crystal, space group, functional, result, experiment
SrCuGa2, Cmcm, DFT (r2SCAN), rigidity modulus 29.8 GPa; tensile modulus 76.0 GPa; Poisson's ratio (μ) 0.28; density 5.78 g/cm3; B 55.1 GPa; universal elastic anisotropy (A_U) 1.0, -
4H-lead iodide, P63mc, r2SCAN+rVV10, m_n* parallel to the (001) plane 0.27 m_e; electron effective mass along the c axis 2.0 m_e, -
Ti5Sb, P-62m, DFT (r2SCAN), V_zz(Sb) -6.64 ×10²¹ V/m²; asymmetry parameter of the electric field gradient at Sb 0.00; Sb NQCC (absolute value) 87.2 MHz; highest-frequency Sb NQR line 26.2 MHz, -
Y3Pd2Si4 (yttrium palladium silicide), C2/m, DFT (r2SCAN), Y 4d partial density of states at the Fermi level per eV per Y atom 0.51; Pd 4d partial density of states at the Fermi level per eV per Pd atom 0.19; Si 3p partial density of states at the Fermi level per eV per Si atom 0.29, -
YCoBN, P4/nmm, DFT (r2SCAN), average interband ε₂ between 800 and 2500 nm 23, -
lithium potassium molybdate (KLiMoO4), Cc, hybrid DFT (HSE06), calculated minimum direct band gap 6.14 eV; calculated E_gap with SO coupling 6.13 eV, -
BaAg(SeO3)2, C2/c, DFT (r2SCAN), formation enthalpy -1.26 eV/atom, -
Ra2FeWO6 (radium iron tungsten oxide), I4/mmm, r2SCAN+U, ⟨μ_spin(Fe)⟩ including induced moments 4 μ_B, -
Cs2Cd2Te2Se, C2/m, r2SCAN+rVV10, formation enthalpy -0.98 eV/atom, -
La-Sc-Mg compound La5ScMg2, I4/mmm, DFT (r2SCAN), number of electrons in occupied 5d states per La atom 2.6; centroid of the occupied La 5d PDOS (E_F = 0) -1.02 eV; number of electrons in occupied 4f states per La atom 0.1; centroid of the occupied La 4f PDOS (E_F = 0) -0.60 eV; number of electrons in occupied 3d states per Sc atom 1.6; centroid of the occupied Sc 3d PDOS (E_F = 0) -0.75 eV, -
Cu2HfSeS2, C2/m, DFT (r2SCAN), Cu–S nearest-neighbor distance 2.20 Å; Hf–S nearest-neighbor distance 2.43 Å; Cu–Se nearest-neighbor distance 2.47 Å, -
Tl2SrSe2 (thallium strontium selenide), R-3m, r2SCAN+rVV10, average atomic basin volume of thallium from Bader analysis 31.8 Å³; average atomic basin volume of strontium from Bader analysis 19.5 Å³; average atomic basin volume of selenium from Bader analysis 36.9 Å³, -
YAu3Al7, R-3c, DFT (r2SCAN), total DOS at the Fermi energy calculated with SOC 0.17 per eV per atom, -
CaGa2As2 (calcium gallium arsenide), P2/m, DFT (r2SCAN), average atomic basin volume of calcium from Bader analysis 14.4 Å³; average atomic basin volume of gallium from Bader analysis 18.2 Å³; average atomic basin volume of arsenic from Bader analysis 31.7 Å³, -
La-Ni-Rh-Ir compound La6NiRhIr2, R3, DFT (r2SCAN), mean Bader charge on lanthanum atoms 1.15 e; mean Bader charge on nickel atoms -1.35 e; mean Bader charge on rhodium atoms -1.66 e; mean Bader charge on iridium atoms -1.96 e, -
Na3LiPu2S6, C2/m, DFT (r2SCAN), net spin moment 0.67 μ_B/atom, -
V2RuN (vanadium ruthenium nitride), P63/mmc, DFT (r2SCAN), formation enthalpy -0.80 eV/atom, -
PbAl2Ti2O8, P-3, DFT (r2SCAN), number of electrons in occupied 3d states per Ti atom 2.0; barycentre of the filled part of the Ti 3d band referenced to the valence band edge E_v -2.68 eV; number of electrons in occupied 2p states per O atom 5.0; barycentre of the filled part of the O 2p band referenced to the valence band edge E_v -2.12 eV, -
HgIn4Br4, C2/m, r2SCAN+rVV10, valence-band separation E_v1 − E_v2 0.23 eV, -
TaSbO4, Pna21, hybrid DFT (HSE06), calculated band-gap energy 4.21 eV, "band gap 3.7 eV (powder, diffuse reflectance)"
K2MnI2Br2, C2/m, r2SCAN+U+rVV10, average electron effective mass 1.70 m_e, -
KLiPa2S6 (potassium lithium protactinium sulfide), R3, r2SCAN+rVV10 shifted to the HSE06 gap, calculated onset–gap separation (E_onset − E_gap) 0.00 eV; direct absorption onset at α = 10 μm⁻¹ 2.56 eV; direct absorption coefficient at 589 nm 0.00 per μm; ideal solar cell efficiency for a 0.5 μm thick absorber with direct absorption only 11.8 %, -
RbCuZnS2 (rubidium copper zinc sulfide), Cmme, DFT (r2SCAN), atomic volume 23.2 Å³/atom, -
PdCu5Au4, P4/mmm, DFT (r2SCAN), total DOS at the Fermi energy calculated with SOC 0.28 per eV per atom, -